Within PBE, orthorhombic Zn6B2C3O3 [Pmm2] is found to have a volume per atom of 11.8 Å^3/atom.
hexagonal Sn2CGe [P6_3mc] was studied in LDA, where its calculated E_gap equals 0.00 eV.
Within PBE, ZrN [Fm-3m] (on the lattice of InN) is found to have a bulk modulus B of 163 GPa. Measurements on unstrained ZrN (Fm-3m) find a bulk modulus of 216 GPa (single crystal, from measured single-crystal elastic constants).
Within PET-OMat-S+D3(BJ) (machine-learned potential), trigonal GaAlP2 [P3m1] (uniaxial strain ε = -3% along [11-20]) is found to have a strain energy of 7.876 meV atom⁻¹ and a uniaxial stress (tension positive) of -4.191 GPa.